Calculated properties

[PBE] Co2IrNiAs2 (space group P-62m): volume = 13 Å³ per atom
[PBE] HfNbSi2O8 (space group P2): volume = 11 Å³ per atom
[PET-OMAD-S (machine-learned potential)] Ni3Sn4 (space group C2/m), +1.6% biaxial strain in the (010) plane: volume = 18 Å³ per atom [observed: unstrained Ni3Sn4 (C2/m): volume = 17.86 Å³/atom (diffraction)]
[SevenNet-l3i5 (machine-learned potential)] alpha-CsSnI3, -2% uniaxial strain along [001]: volume = 49 Å³ per atom [observed: unstrained CsSnI3 (Pnma): volume = 43.59 Å³/atom (300 K, diffraction)]
[LDA] SnSeTe (space group P3m1): volume = 27 Å³ per atom
[PET-MAD-S 1.6 (machine-learned potential)] GeHfO4 (space group P6_3mc): volume = 25 Å³ per atom [observed: GeHfO4 (I41/a): volume = 10.34 Å³/atom (diffraction)]
[PET-MAD-S 1.6 (machine-learned potential)] SrAg2Si2 (space group I4/mmm), +1% biaxial strain in the (001) plane: volume = 20 Å³ per atom [observed: unstrained SrAg2Si2 (I4/mmm): volume = 20.11 Å³/atom (diffraction)]
[MACE-MPA-0 (machine-learned potential)] NaBiO2 (space group C2/c): volume = 16 Å³ per atom [observed: volume = 15.60 Å³/atom (diffraction)]
[PET-OMAD-S (machine-learned potential)] VTiCN (space group R3m), -0.5% uniaxial strain along [0001]: volume = 9 Å³ per atom
[SevenNet-0+D3(BJ) (machine-learned potential)] HfSn3S7Se (space group Pm), +2% uniaxial strain along [100]: volume = 22 Å³ per atom
[AM05] body-centered cubic K: volume = 64 Å³ per atom [observed: volume = 72.23 Å³/atom (78 K, diffraction)]
[SevenNet-0 (machine-learned potential)] CaPd2Si2 (space group I4/mmm): volume = 18 Å³ per atom
[PET-OMAD-S (machine-learned potential)] TiSi2GeO8 (space group P-1), at 8 GPa: volume = 9 Å³ per atom
[PBEsol] Pb2MgS2Se (space group P-3m1): volume = 24 Å³ per atom
[PBEsol] SiGe (space group Cm), +2.4% biaxial strain in the (001) plane: volume = 22 Å³ per atom
[r2SCAN] Mg2Co3Pd3C2 (space group P-4m2) (remark: doubtful: a missing or small moment may come from starting with too little spin, or none): volume = 12 Å³ per atom